DFT results

cesium hexafluorobromate(V) (R-3m), keeping the CsClF₆ lattice | DD-RSH-CAM | calculated band gap 7.5 eV
VIr (Cmcm) | OFR2 | ΔHf -0.6 eV/atom
chalcostibite copper antimony disulphide | HSE06+D3(BJ) | frequency of the lowest Γ-point optical mode (negative values denote imaginary frequencies) 29.05 cm^-1
Sc₂Ni₃Rh₃B₄ (Cmmm) | PET-OMat-S (machine-learned potential) | mean atomic volume 12 A^3/atom
LiBSiS4 (I-4) | SevenNet-l3i5 (machine-learned potential) | elastic tensor component C44 35.03 GPa | isotropic Poisson ratio (VRH) 0.256 | polycrystalline longitudinal sound velocity 5.838 km/s | transverse sound velocity vt of the polycrystalline aggregate 3.344 km/s | Debye temperature from elastic constants 417.5 K
Ca6Se3O2 (C2/m), +0.5% biaxial strain in the (001) plane | r²SCANh | calculated minimum vertical band gap 1.128 eV | energy relative to the unstrained structure 0.434 meV atom⁻¹ | average in-plane stress (tensile positive) 0.608 GPa
LaY₂In (P4/mmm) | PET-MAD-S 1.6 (machine-learned potential) | bulk elastic modulus 41 GPa
Li₃H₂At (I4/mmm) | HISS | calculated band gap 4.2 eV
MgNi₂Ga (P4/mmm) | HSE06 | near-Fermi-level density of states (DOS, window half-width ≈ 0.2 eV) 0.457 states/eV per atom | mean Fermi velocity ⟨vF⟩ 5.666 10⁵ m/s
dicalcium stannate (Pbam) | PET-MAD-S 1.6 (machine-learned potential) | frequency of the lowest Γ-point optical mode (negative values denote imaginary frequencies) 105.9 cm^-1
CsCu₂VS₄ (Ama2) | r2SCAN | hole conductivity effective mass (directional harmonic mean) 1.511 m0 | largest normal-mode wavenumber at the simulation cell's Brillouin-zone center 482.6 cm^-1
HfTiSnO₆ (P312) | WC | me* 0.79 m0
Nb3Rh (Pm-3n) | r2SCAN | calculated density 9.304 g/cm^3 | average distance from each atom to its closest neighbor 2.649 Å | cell parameter a 5.145 Å | mean interatomic distance between rhodium and its 12 nearest neighbouring atoms 2.876 Å; vs experimental value: a = 5.132 Å (W3O type (cP8), polycrystal, X-ray diffraction)
Al₄N₃As (Pmm2) | SCAN | near-Fermi-level density of states (DOS, window half-width ≈ 0.2 eV) 0.100 states/eV per atom
BaS3 (Aea2), -1.2% uniaxial strain along [010] | r2SCAN | cell parameter a 7.085 Å | b lattice parameter 8.526 Å | lattice constant c 7.578 Å | calculated density 3.388 g/cm^3 | average distance from each atom to its closest neighbor 2.343 Å | shortest bond length from Ba to its first coordination sphere 3.136 Å; vs experimental value: unstrained BaS3 (P-421m): density = 3.94 g/cm³
ordered W₀.₅Mo₀.₅O₂ (R3m) | vdW-DF-C09 | frequency of the lowest Γ-point optical mode (negative values denote imaginary frequencies) 36.10 cm^-1
ditantalum pentoxide (C2/m) | PET-OMAD-S (machine-learned potential) | mean atomic volume 18 A^3/atom; vs experimental value: Ta2O5 (Pmmm): volume = 12.73 Å³/atom (diffraction)
Ca₈ZnAg₃ (P422) | PET-OMat-S (machine-learned potential) | mean atomic volume 31 A^3/atom
Ni₃Cu₂Pt (C2/m) | PBEsol | net magnetic moment μ 0.3 μ_B/atom
ScZrP2 (P4/mmm) | r2SCAN | ΔHf -1.6 eV/atom
ZnPt₂Si₂ (C2/m) | HSE06 | near-Fermi-level density of states (DOS, window half-width ≈ 0.2 eV) 0.223 states/eV per atom | G_Hill 68.59 GPa | modulus of elasticity (Hill average) 180.2 GPa | isotropic Poisson ratio (VRH) 0.314 | polycrystalline longitudinal sound velocity 4.878 km/s | transverse sound velocity vt of the polycrystalline aggregate 2.542 km/s
SnTi₂Te₆ (P-31m) | rev-vdW-DF2 | mean atomic volume 30 A^3/atom
lutetium orthotantalate (Cmc2₁), keeping the LaTaO₄ lattice | r2SCAN | calculated band gap 3.9 eV
LiZrRhPb (F-43m) | LDA | frequency of the lowest Γ-point optical mode (negative values denote imaginary frequencies) 151.8 cm^-1